We ran DFT (r2SCAN) on TaRuCN [Amm2] and found that its atomic volume is 10.5 Å³/atom. We ran SevenNet-l3i5 (machine-learned potential) on CuIr2Hf3 [P4/mmm] (remark: doubtful: it relaxed to a cell whose proportions differ from the given one's by over 8%) and found that its isotropic shear modulus μ (Hill approximation) is 29.99 GPa, its VRH Young's modulus is 84.89 GPa, its C11 is 183.6 GPa, its C12 is 156.4 GPa, its C13 is 154.5 GPa and its C33 is 204.7 GPa. When K2Se [Fdd2] is calculated with PBEsol+D3, the atomic volume is 33.5 Å³/atom. Experiment gives K2Se (Fm-3m) a volume of 37.69 Å³/atom (diffraction). We ran DFT (PBEsol) on HfTi4C4 [I4/m] and found that its atomic volume is 11.5 Å³/atom. We ran r²SCANh on AuSr2O2Cl [R-3m] and found that its calculated energy band gap is 3.73 eV. When FeMoHf2 [Fm-3m] is calculated with DFT (PBEsol), the lowest ω_opt(Γ) (< 0 if imaginary) is 153.8 cm⁻¹. When Bi2CuRuO6 [R3] is calculated with DFT (PBEsol) (remark: not the ground state), the transverse elastic wave velocity in the polycrystal is 1.740 km s⁻¹ and the Debye temperature from elastic wave velocities is 246.8 K. When Sr2MgBi2 [Cmc21] is calculated with hybrid DFT (HSE06), the calculated energy band gap is 0.99 eV. When Ba4GeP [P4/mmm] (+5.4% [110]/[001] shear strain) is calculated with DFT (PBEsol), the calculated energy band gap is 0.00 eV. When Sc2LaSi6 [P6/mmm] is calculated with PET-OMat-S (machine-learned potential), the isotropic shear modulus μ (Hill approximation) is 15.00 GPa, the VRH Young's modulus is 42.37 GPa, the C11 is 114.4 GPa, the C12 is 110.4 GPa, the C13 is 48.81 GPa and the C33 is 104.8 GPa. When AgBGeO4 [I-4] is calculated with DFT (r2SCAN), the enthalpy of formation is -1.72 eV atom⁻¹. We ran DFT (r2SCAN) on InZr4B2S [P-6m2] and found that its ρph(300 K) in the ab plane is 31.40 micro-ohm cm, its ρph(300 K) along c is 543.6 micro-ohm cm, its electron-phonon coupling constant λ is 0.799 and its 300 K electron mean free path is 4.582 nm.